First-principles data

Ag2 S5 Sr2 U1 (space group C2/m, No. 12) was studied in GGA-PBEsol, where its magnetic moment per atom equals 0.20 μB/atom.
a (11-20)-oriented Co1 Ir3 surface (space group P-6m2, No. 187) (8.1 Å film) was studied in GGA-PBEsol, where its magnetic moment per atom equals 0.43 μB/atom.
Within r²SCAN, a (100)-oriented Fe1 Ni3 surface (space group P4/nmm, No. 129) (7.3 Å film) is found to have a magnetic moment per atom of 1.29 μB/atom.
a (110)-oriented As1 Fe1 Mn2 surface (space group F-43m, No. 216) (4.0 Å film) was studied in GGA-PBEsol, where its magnetic moment per atom equals 2.06 μB/atom.
Within WC, a (10-10)-oriented Cu2 Ni1 Pd1 surface (space group R-3m, No. 166) (6.0 Å film) is found to have a magnetic moment per atom of 0.12 μB/atom.
Within HISS, Mn2Ge (space group Fmmm) is found to have a magnetic moment per atom of 2.78 μB/atom.
Within GGA-PBEsol, Co1 Fe5 Hf4 Mn2 (space group C2/m, No. 12) is found to have a magnetic moment per atom of 0.79 μB/atom.
Within r²SCAN, Mn3 Si1 (space group Fm-3m, No. 225) is found to have a magnetic moment per atom of 0.75 μB/atom.
In experiments on Co2 Si1 Ti1 (Fm-3m), the saturation moment per atom is 0.4725 μB (polycrystal, 2 K, SQUID-VSM saturation magnetization). Co2 Si1 Ti1 (space group Fm-3m, No. 225) was studied in GGA-PBEsol, where its magnetic moment per atom equals 0.49 μB/atom.
Fe1 Nb5 (space group C2/m, No. 12) was studied in HSE12s, where its magnetic moment per atom equals 0.19 μB/atom.
Within r²SCAN, Ca1 Ir2 O6 (space group P-31m, No. 162) is found to have a magnetic moment per atom of 0.44 μB/atom.
a (001)-oriented As1 Cr1 Te1 surface (space group P2<sub>1</sub>3, No. 198) (9.4 Å film) was studied in GGA-PBEsol, where its magnetic moment per atom equals 1.00 μB/atom.
The (100) surface of VGeSb (space group P4/nmm) (7.2 Å film) was studied in HSEsol, where its magnetic moment per atom equals 0.34 μB/atom.
Li2 O6 Ru1 Sn1 (space group Pnn2, No. 34) was studied in HSE, where its magnetic moment per atom equals 0.20 μB/atom.
Within HSEsol, a (110)-oriented Mn1 Mo1 Ta2 surface (space group P4/mmm, No. 123) (6.6 Å film) is found to have a magnetic moment per atom of 0.62 μB/atom.
Within GGA-PBEsol, a (010)-oriented Co3 Ga2 Mn1 surface (space group Cmmm, No. 65) (5.9 Å film) is found to have a magnetic moment per atom of 0.80 μB/atom.
Within r²SCAN, a (0001)-oriented Co2 Ni1 Ta1 surface (space group R-3m, No. 166) (12.3 Å film) is found to have a magnetic moment per atom of 0.28 μB/atom.
a (11-20)-oriented Co1 La1 O6 Po1 surface (space group P312, No. 149) (5.2 Å film) was studied in HSE, where its magnetic moment per atom equals 0.22 μB/atom.
a (010)-oriented Ca1 Co1 O5 Te1 surface (space group C2/c, No. 15) (9.2 Å film) was studied in GGA-PBEsol, where its magnetic moment per atom equals 0.38 μB/atom.
a (001)-oriented Co2 Ni2 Pt1 surface (space group C2/m, No. 12) (12.1 Å film) was studied in GGA-PBEsol, where its magnetic moment per atom equals 1.07 μB/atom.
Within EV93, Ce1 Ge2 Rh2 (space group I4/mmm, No. 139) (remark: doubtful) is found to have a magnetic moment per atom of 0.15 μB/atom.
a (11-20)-oriented Co2 Fe1 Ni1 surface (space group R3m, No. 160) (4.9 Å film) was studied in GGA-PBEsol, where its magnetic moment per atom equals 1.73 μB/atom.
Co5 Rh4 (space group I4/mmm, No. 139) was studied in HISS, where its magnetic moment per atom equals 1.60 μB/atom.
Within TM, a (10-10)-cut slab of Fe1 Pt2 (about 15 Å thick, with Os for the outermost Fe) is found to have a magnetic moment per atom of 1.03 μB/atom.